Simulation summary

- TiVMoCo (F-43m), (110) surface, 10.5 Å film: HISS theoretical band-gap energy 0.00 eV
- Pb₅S₃Se₂(110) surface (I4/mmm), 9.0 Å film: PBEsol theoretical band-gap energy 0.77 eV
- Ga2Se3 (C2/m), sheet, 2 layers: r2SCAN+D3(BJ) theoretical band-gap energy 1.62 eV [experiment: bulk Ga2Se3 (phase not stated): band gap 1.9 eV]
- AgGa2AsSe2 (I-4m2), (100) surface, 8.0 Å film: HSE06 theoretical band-gap energy 0.41 eV
- Y₃Cu₄Zn₂ (C2/m): HSE06 theoretical band-gap energy 0.00 eV
- Sn₃Pt₂S₁₀ (C2/m), two-dimensional crystal, 1 layer: HSE06+D3(BJ) theoretical band-gap energy 2.59 eV
- Hf₂ZrN₂(11-20) surface (R3m), 8.0 Å film: HSE06 theoretical band-gap energy 0.00 eV
- Ti3Cu2Al4 (C2/m), (001) surface, 13.5 Å film: HSE06 theoretical band-gap energy 0.00 eV
- ScCoP (Pnma): PBEsol+DMFT theoretical band-gap energy 0.00 eV
- Sc₂Zn(100) surface (Pnma), 6.1 Å film: PBEsol theoretical band-gap energy 0.00 eV
- In4GaTe3Se2 (R-3m): HSE06 theoretical band-gap energy 0.00 eV
- NiSiGe (P4/mmm): r²SCAN theoretical band-gap energy 0.00 eV
- MgNbPt₂(110) surface (P4/mmm), 6.1 Å film: HSE06 theoretical band-gap energy 0.00 eV
- Sb2Se3 (P21/c), sheet, 1 layer: HSE06+D3(BJ) theoretical band-gap energy 2.00 eV [experiment: bulk Sb2Se3 (phase not stated): band gap 1.2 eV (direct, approximate value)]
- CaYIr₂Ga(010) surface (Imm2), 8.6 Å film: BEEF-vdW theoretical band-gap energy 0.00 eV
- IrRh₃Al₁₂ (Imm2): SOGGA11 theoretical band-gap energy 0.00 eV
- ZrTaNi2Ge4 (P4mm): HSE06 theoretical band-gap energy 0.00 eV
- InSb₂O₄Br (P4/mmm): HSE12 theoretical band-gap energy 2.03 eV
- PbCd₃Se₂Te₂ (Amm2): LDA theoretical band-gap energy 0.78 eV
- MgCN2 (R-3m), (11-20) surface, 4.9 Å film: HSE06 theoretical band-gap energy 4.21 eV
- Zr₂N₂O (I4/mmm): HISS theoretical band-gap energy 3.34 eV
- GeS (R3m), (11-20) surface, 9.4 Å film: PBEsol+SOC theoretical band-gap energy 0.63 eV [experiment: bulk GeS (Pnma): band gap 1.6 eV]
- SrPd₄Si₄(100) surface (I4/m), 8.3 Å film: PBEsol theoretical band-gap energy 0.00 eV
- Ti₂Fe₃Sb₂ (R3m): TASK theoretical band-gap energy 0.84 eV
- MgIn₂As₂, slab cut parallel to the (10-10) plane, about 10 Å thick (on the ordered crystal's own axes), with Al for the outermost In: WC theoretical band-gap energy 0.00 eV
- Cd₂HgTe₃(010) surface (Imm2), 13.8 Å film: HSE06 theoretical band-gap energy 1.49 eV
- Ca5As4P4 (C2/m), (010) surface, 18.1 Å film: LDA theoretical band-gap energy 1.05 eV
- LiBi₃O₄At₂(110) surface (Amm2), 7.9 Å film: HISS theoretical band-gap energy 2.02 eV
- Hf2VC3 (I4/mmm): HSE06 theoretical band-gap energy 0.00 eV
- Mg₂PdAl(11-20) surface (P6₃/mmc), 10.9 Å film: r²SCAN theoretical band-gap energy 0.00 eV
- VAgAl2 (P4/mmm), (110) surface, 3.9 Å film: HSE06 theoretical band-gap energy 0.00 eV
- In₃Al₂P₅ (C2/m): HSE12+SOC theoretical band-gap energy 0.00 eV [experiment: In3Al2P5 (alloy, P63mc): band gap 2.23 eV (nanostructure, 300 K, photoluminescence)]